According to r2SCAN, KRb3Ag4Se4 (I4mm) (+1.8% shear strain between [001] and [110]) has an energy relative to the unstrained cell of 0.274 meV/atom and a shear stress of 0.175 GPa.

At the r2SCAN level, tetragonal Ag2ScGaSe4 (#82) shows a lowest optical phonon at the zone centre (negative if imaginary) of 24.79 cm⁻¹.

At the PBEsol level, monoclinic NaCu2PSeS3 (#8) shows a bulk modulus of 62 GPa.

At the r2SCAN level, tetragonal YZrZn2 (#123) shows an energy of formation of -0.33 eV per atom.

At the r2SCAN level, BaCaAs2 (P-6m2) (-2% uniaxial strain along [1-100]) shows a lowest optical phonon at the zone centre (negative if imaginary) of 99.27 cm⁻¹.

According to PBEsol, hexagonal NbRu3Co2 (#187) has a transverse speed of sound in a polycrystal of 2.741 km/s and an elastic Debye temperature of 390.1 K.

According to HSE06, rhombohedral ordered Sn0.4Si0.2Ge0.4 (#160) (under 8 GPa) has a volume of 24.2 Å³ per atom.

At the PBEsol level, tetragonal ordered Sn0.2Si0.8C (#119) shows a volume of 11.3 Å³ per atom.

At the rVV10 level, trigonal HfPtS2Se2 (#164) shows a lowest optical phonon at the zone centre (negative if imaginary) of 22.90 cm⁻¹.

In experiments on unstrained ScN (Fm-3m), the band gap is 0.9 eV. According to SCAN, rock-salt ScN (uniaxial strain ∥ [111]: +4.5%, transverse dimensions constant) has a calculated band gap of 0.28 eV.

At the HSE06 level, orthorhombic CsCuSe (#63) (uniaxial strain ε = -2.4% along [100]) shows a calculated band gap of 2.78 eV.

According to PBEsol, tetragonal LaTi2GaC (#123) has an elastic constant C13 of 32.77 GPa, an elastic constant C33 of 197.8 GPa, an elastic constant C44 of 22.11 GPa, a largest spin moment on one atom of 0.132 μB, a Poisson's ratio (Hill average) of 0.300 and a longitudinal speed of sound in a polycrystal of 5.436 km/s.

Experimentally, FeAl (Pm-3m) at ambient pressure has an ordered moment of 0 μB (for Fe). According to TPSS, FeAl (Imma) (at 2 GPa) has a density of states within about 0.2 eV of the Fermi level of 0.756 states/eV per atom, a mean Fermi velocity of 2.988 10⁵ m/s, a spin polarisation near the Fermi level of -50.48 % and a largest spin moment on one atom of 1.990 μB.

According to r2SCAN, tetragonal RuRh2Pt (#119) (uniaxial strain ε = +1% along [001]) has a density of states within about 0.2 eV of the Fermi level of 1.166 states/eV per atom, a mean Fermi velocity of 4.625 10⁵ m/s, an energy relative to the unstrained cell of 1.347 meV/atom and a uniaxial stress, positive in tension of 3.235 GPa.

At the HISS level, hexagonal PtAg5 (#187) shows a calculated band gap of 0.00 eV.

According to HSE06, MgSO4 (Cmcm) has a calculated band gap of 7.79 eV.